Calculated properties

Task: estimate the DFT (r2SCAN) result for alpha-TiPt ([001] axis strained uniaxially by +4.5%).
Answer: mean atomic volume 15.8 Å³/atom
When unstrained TiPt (Pm-3m) is measured, the volume is 16.26 Å³/atom (diffraction).

Q: What does DFT-LDA give for GeSe2 (P63mc) (-4.5% biaxial strain in the (0001) plane, other dimensions held) (remark: doubtful: it relaxed to a cell whose proportions differ from the given one's by over 8%)?
A: The density of states N(E) averaged over approximately E_F ± 0.2 eV is 0.284 states/eV per atom, the E(ε) − E(0) is 52.44 meV/atom and the half-trace of the in-plane stress tensor (compression negative) is -9.615 GPa.

Q: What does hybrid DFT (HSE06) give for Ag2AsS3 (Imm2) (biaxially strained by -4.5% in the (100) plane) (remark: doubtful: it relaxed to a cell whose proportions differ from the given one's by over 8%)?
A: The density of states N(E) averaged over approximately E_F ± 0.2 eV is 0.183 states/eV per atom, the E(ε) − E(0) is 25.07 meV/atom and the half-trace of the in-plane stress tensor (compression negative) is -3.898 GPa.

Task: estimate the HISS result for intermetallic Ta2Zr5 (I4/mmm).
Answer: calculated bandgap 0.00 eV

Task: estimate the DFT (PBEsol) result for ordered W0.375Mo0.625 (P-4m2) (remark: without LO-TO splitting).
Answer: ω_max(Γ) 261 cm^-1

Q: What does DFT (PBEsol) give for Cd2GeO4 (I-42m)?
A: The lowest optical-branch frequency at the BZ center (negative for an imaginary mode) is 83.30 cm^-1, the one-third of the trace of the high-frequency dielectric tensor is 3.921, the polarization-averaged long-wavelength refractive index is 1.980 and the refractive index difference n_e − n_o is -0.027.

Task: estimate the DD-RSH-CAM result for Ca3Sc2O6 (I4/mmm) (on the lattice of Ca3Al2O6).
Answer: calculated bandgap 6.13 eV

Q: What does DFT (PBEsol) give for LiTe2S (Cm)?
A: The enthalpy of formation is -0.32 eV/atom.

Q: What does DFT (r2SCAN) give for MgZn2O3 (magnesium zinc oxide) (P3m1)?
A: The mean atomic volume is 11.8 Å³/atom.

Task: estimate the DFT (PBEsol) result for Al2CTe (P-4m2).
Answer: mean atomic volume 18.6 Å³/atom

Q: What does hybrid DFT (HSE06) give for Sc2YN3 (scandium yttrium nitride) (P2_1/m)?
A: The calculated bandgap is 0.98 eV.

Q: What does hybrid DFT (HSE06) give for CsRb2LuI6 (cesium rubidium lutetium iodide) (R3) (remark: doubtful)?
A: The orientationally averaged effective hole mass (harmonic average) is 5.836 m0.